Computed values

GeHfTe4 (Cmc21, orthorhombic), +1.5% biaxial strain in the (010) plane
functional: r²SCAN+rVV10
computed smallest direct gap: 0.334 eV

Al2PSb (P-4m2)
functional: HSE06@PBE
computed smallest direct gap: 1.232 eV

AsIn4N3 (P-43m, cubic), +2.25% uniaxial strain along [111]
functional: r²SCANh
remark: doubtful: the k-mesh, or the interpolation on it, may be too coarse
computed smallest direct gap: 0.240 eV

HfO8SiSn2 (P2, monoclinic)
functional: GGA-PBEsol
computed smallest direct gap: 2.476 eV

Al3NP2 (P3m1, trigonal)
functional: HSE06 hybrid DFT
computed smallest direct gap: 0.937 eV

GaAlAs2 (Cm), -0.8% uniaxial strain along [100]
functional: HSE06@PBE
computed smallest direct gap: 1.863 eV

A-lanthanum sesquioxide, -3% biaxial strain in the (0001) plane, other dimensions held
functional: GW (G0W0 from PBE)
remark: doubtful: the step to a band edge, which was taken from another method's bands, may not hold here
computed smallest direct gap: 5.274 eV
experiment: La2O3 (C-form, Ia-3): optical gap = 5.6 eV (film, onset of strong absorption, UV absorption edge)

K2TlScBr6 (Fm-3m), at 8 GPa
functional: r2SCAN meta-GGA
computed smallest direct gap: 1.989 eV

tetragonal tungstia (P4/ncc, tetragonal)
functional: HSE06@PBE
computed smallest direct gap: 2.382 eV
experiment: WO3 (P21/c): smallest direct gap = 3.5 eV (direct optical gap, photoelectrochemical)

Li2PdSe2 (Immm)
functional: r2SCAN meta-GGA
computed smallest direct gap: 1.194 eV

Hf2O6SnSr (P4/mmm, tetragonal)
functional: DFT-LDA
computed smallest direct gap: 2.825 eV

ordered Ge0.125Si0.875 (C2/m, monoclinic), +1.5% biaxial strain in the (010) plane, other dimensions held
functional: r2SCAN meta-GGA
computed smallest direct gap: 0.818 eV

rutile SnO2 (P42/mnm), +3% uniaxial strain along [001], other dimensions held
functional: GGA-PBEsol
computed smallest direct gap: 0.469 eV
experiment: unstrained SnO2 (rutile, P42/mnm): band gap = 3.7 eV (0 K)

Ga2Al2SbPAs2 (Aem2), -3% biaxial strain in the (010) plane
functional: HSE06 hybrid DFT
computed smallest direct gap: 1.100 eV

ordered Ga0.6Al0.4As0.2Sb0.8 (Imm2, orthorhombic), +6.75% shear strain between [100] and [001]
functional: PBE0
remark: doubtful: the step to a band edge, which was taken from another method's bands, may not hold here
computed smallest direct gap: 1.360 eV

ZnCl2 (R-3m)
functional: HSE03
computed smallest direct gap: 5.583 eV

KO3Pd2 (R-3m, rhombohedral), -0.5% biaxial strain in the (0001) plane
functional: GGA-PBEsol
computed smallest direct gap: 0.509 eV

alpha-caesium chloride (Pm-3m, cubic), +0.5% biaxial strain in the (111) plane
functional: PBE0@PBE
computed smallest direct gap: 7.426 eV
experiment: unstrained CsCl (Pm-3m): band gap = 8.3 eV

S4Se2W3, two-dimensional (2D) nanosheet, +4.5% biaxial strain in its plane
functional: HSE06 hybrid DFT
computed smallest direct gap: 1.794 eV

BaSrZrTiO6 (F-43m), +1% biaxial strain in the (001) plane
functional: B3LYP
computed smallest direct gap: 4.150 eV

cubic perovskite barium zirconium oxide, at 12 GPa
functional: PBE0@PBE
computed smallest direct gap: 6.032 eV
experiment: BaZrO3 (cubic perovskite, Pm-3m) at ambient pressure: smallest direct gap = 4.86 eV (UV-visible transmittance)

zinc-blende GaP (F-43m)
functional: GW (G0W0 from LDA)
computed smallest direct gap: 2.321 eV
experiment: smallest direct gap = 2.78 eV (zincblende, 300 K, at zone centre)

MgZnO2 (Pmc21), -1% uniaxial strain along [100]
functional: PBE0@PBE
computed smallest direct gap: 4.627 eV
experiment: MgZnO2 (alloy, P63mc): band gap = 4.5 eV (film)

2H-SiC (P63mc), started as wurtzite
functional: GLLB-SC
computed smallest direct gap: 5.486 eV
experiment: SiC (3C, F-43m): smallest direct gap = 5.8 eV (X5v-X1c critical point transition, assigned with band calculation, reflectivity)

AlGaN2 (P-6m2)
functional: r²SCAN+rVV10
computed smallest direct gap: 2.171 eV

lambda-lanthanum orthoborate, at 3 GPa
functional: HSE06 hybrid DFT
computed smallest direct gap: 6.912 eV

Cd2O4SnZn (Pmm2, orthorhombic), -1.5% uniaxial strain along [001], other dimensions held
functional: PBE+D3(BJ)
computed smallest direct gap: 1.577 eV

S3Se3Sn2Ti (P3m1, trigonal), +2.4% biaxial strain in the (0001) plane
functional: HSEsol
remark: doubtful: the step to a band edge, which was taken from another method's bands, may not hold here
computed smallest direct gap: 1.022 eV

SrGaGeH (P3m1), +1% biaxial strain in the (10-10) plane
functional: GGA-PBEsol
computed smallest direct gap: 0.309 eV

ordered In0.5Al1.5O3 (Cm, monoclinic)
functional: HSE06@PBE
computed smallest direct gap: 5.237 eV

InGaN2 (P3m1), +1.5% uniaxial strain along [1-100], other dimensions held
functional: GGA-PBEsol
computed smallest direct gap: 0.236 eV
experiment: In0.5Ga0.5N (alloy, wurtzite, P63mc): band gap = 1.75 eV (film, 295 K, optical absorption)

SnS2 (stannic sulfide), two-dimensional (2D) nanosheet, +1% biaxial strain in its plane
functional: TPSS
computed smallest direct gap: 1.921 eV